First-principles data

Task: estimate the PBEsol result for the CdZnS2 (11-20) surface (R3m) (5.9 Å slab).
Answer: ionization energy 6.09 eV

Task: estimate the HSE06@PBE result for the (10-10) surface of wurtzite MgTe (P63mc) (7.9 Å film).
Answer: ionization energy 6.36 eV

When the (111) surface of Cu2O (Pn-3m) is measured, the ionisation energy is 5.54 eV (cuprite, simple cubic, (111) face, 300 K, photoemission with 6 eV laser light).
Q: What does PBEsol give for the cuprite Cu2O (111) surface (4.9 Å slab)?
A: The ionization energy is 5.25 eV.

Q: What does r2SCAN give for the Cd4S3Te (11-20) surface (R-3m) (3.9 Å slab)?
A: The ionization energy is 5.46 eV.

Task: estimate the optB86b-vdW result for the B3Sb2As (100) surface (Imm2) (7.2 Å slab).
Answer: ionization energy 5.09 eV

Q: What does HSE06@PBE give for the Tl3AsSe2S (010) surface (Cm) (4.8 Å slab)?
A: The ionization energy is 5.03 eV.

Task: estimate the vdW-DF-C09 result for the orthorhombic-I HfO2 (001) surface (5.0 Å slab).
Answer: ionization energy 7.33 eV

Task: estimate the PBE result for the antifluorite Na2Se (110) surface (14.5 Å slab).
Answer: ionization energy 4.60 eV

Q: What does HSE06@PBE give for a (0001) surface slab of In2O3 (thickness ≈ 10 Å)?
A: The ionization energy is 7.73 eV.

Task: estimate the PBEsol result for a 2D slab of In2Se5.
Answer: ionization energy 5.41 eV

Q: What does vdW-DF-cx give for the Al3InN4 (010) surface (Cm) (6.4 Å slab)?
A: The ionization energy is 5.56 eV.

Q: What does HSEsol give for the (100) surface of InGaAs2 (Pmn21) (4.2 Å film)?
A: The ionization energy is 5.65 eV.

Task: estimate the PBEsol result for the (10-10) surface of GeTe (P63/mmc) (7.4 Å film).
Answer: ionization energy 4.25 eV

Task: estimate the HSE06@PBE result for the theta-Al2O3 (100) surface (C2/m) (11.6 Å slab).
Answer: ionization energy 8.31 eV

Task: estimate the PBEsol result for the Mg2SSe (11-20) surface (P3m1) (4.1 Å slab).
Answer: ionization energy 6.02 eV

Q: What does PBE give for the Na2Te (010) surface (Pnma) (4.8 Å slab)?
A: The ionization energy is 3.81 eV.

Q: What does PBEsol+D3(BJ) give for a 2D slab of Ge2CO2 (I-4m2) (thickness of 3 layers)?
A: The ionization energy is 7.44 eV.

Q: What does PBE give for a 2D slab of PbSO3?
A: The ionization energy is 5.73 eV.

Q: What does PW91 give for the YSc2InN4 (100) surface (I-4m2) (4.6 Å slab)?
A: The ionization energy is 3.35 eV.

Task: estimate the PBEsol result for the FeB-type LaSi (010) surface (4.0 Å slab).
Answer: ionization energy 2.65 eV

Task: estimate the PBEsol result for the (11-20) surface of Li4NCl (R-3m) (7.2 Å film).
Answer: ionization energy 3.50 eV

Task: estimate the PBE+D3(BJ) result for a 2D slab of BiAsSeTe2 (R3m) (thickness of 2 layers) (remark: doubtful).
Answer: ionization energy 4.97 eV

Task: estimate the r2SCAN result for a sheet of FeOCl (Pmmn) (3 layers) (remark: not the ground state).
Answer: ionization energy 6.94 eV

Task: estimate the HSE06@PBE result for the diamond cubic Si (111) surface (Fd-3m) (H-terminated 9.4 Å slab).
Answer: ionization energy 5.16 eV